With r2SCAN+rVV10, we obtain for IrLa4Se3 in Cmmm a mean atomic volume of 28.3 A^3/atom.

Calculations on Sn7Cd8RuSb8As8 in P1 with r2SCAN+rVV10 yield a magnetic moment of 0.00 Bohr magnetons per atom.

Calculations on Ga2Mn in P4/mmm with DFT (PBEsol) yield a bulk modulus of 118 GPa.

With DFT (PBEsol), we obtain for Zr8ZnN4 in I4/m a magnetic moment of 0.00 Bohr magnetons per atom.

With r2SCAN+U, we obtain for rutile (TiO2) a mean atomic volume of 10.4 A^3/atom. In experiments on it, the volume is 10.41 Å³/atom (diffraction).

Calculations on Nb8ScLu7C16 in P-1 (ISPIN = 1) with DFT (r2SCAN) yield a density ρ of 9.21 g/cm^3, a cohesive energy (E_coh) of 7.17 eV per atom and a N(EF) of 0.144 per eV per atom.

With r2SCANh, we obtain for Sn15Be16ReAs32 in P-4 (remark: the magnetic order is undecided) a largest site-resolved magnetic moment of 0.59 μ_B and a net magnetization of 0.01 T.

Calculations on Hg3ZnS4 in P-43m with r2SCAN+rVV10 yield a mean specific surface energy of the Wulff polyhedron of 0.38 J m-2, an ECS flatness of 1, an equilibrium crystal shape (ECS) elongation of 1 and a formation energy E_f of 5 nm NPs of -0.307 eV per atom.

With DFT (r2SCAN), we obtain for Ni2MgLa2 in P4/mbm a G of 21 GPa and an E-modulus of 57 GPa.

With DFT (r2SCAN), we obtain for Pd3Ba4 in C2/m a formation energy per atom of -0.51 eV per atom.

Calculations on Gd4Mo4O11 in Pbam with r2SCAN+U yield a formation energy of a surface O vacancy of 4.79 eV.

Calculations on Hf2SiAsTe2 in P-4m2 with r2SCAN+D4 yield a mean atomic volume of 23.2 A^3/atom.